First-principles data

## Rb3LiGe4 (space group Pnma), on the lattice of K3LiGe4
DFT-PBEsol results
theoretical direct band gap: 1.155 eV

## BaSrF2Cl2 (space group Imma)
HSE06@PBE results
theoretical direct band gap: 7.088 eV

## TlKBr2 (space group #164)
GW (G₀W₀@PBE) results
theoretical direct band gap: 4.935 eV

## AlNiY3S7 (space group #173), (0001)-layered antiferromagnetic order
DFT-HSE06 results
theoretical direct band gap: 2.782 eV
largest atomic spin magnetic moment: 1.463 μB

## MoWO6 (space group #25), +3.38% [010]/[100] shear strain
HSE06@PBE results
theoretical direct band gap: 2.213 eV

## vacancy-ordered double perovskite SnCs2I6, -2.25% uniaxial strain parallel to [111]
PBEsol+D3(BJ) results
theoretical direct band gap: 0.153 eV

## YTaO4 (space group I-4m2), +0.8% biaxial strain in the (001) plane
HSE06@PBE results
theoretical direct band gap: 4.856 eV
experimental value: unstrained YTaO4 (C2/c): optical gap 5.0 eV (single crystal, absorption edge from Tauc plots of polarized transmittance)

## SnF2Br2 (space group #65), at the lattice parameters of TiF2Br2
DFT-HSE06 results
theoretical direct band gap: 2.568 eV

## SrB2SnO6 (space group #148), at the lattice parameters of CaB2SnO6
DFT-PBEsol results
theoretical direct band gap: 4.548 eV

## BiTlSeTe (space group #160)
GW (G₀W₀@PBE) results
theoretical direct band gap: 0.473 eV

## BaHF (space group #216)
PBE0 results
theoretical direct band gap: 5.912 eV

## Zn4S3Se (space group #6), +1.5% uniaxial strain parallel to [001]
DFT-PBEsol results
theoretical direct band gap: 1.693 eV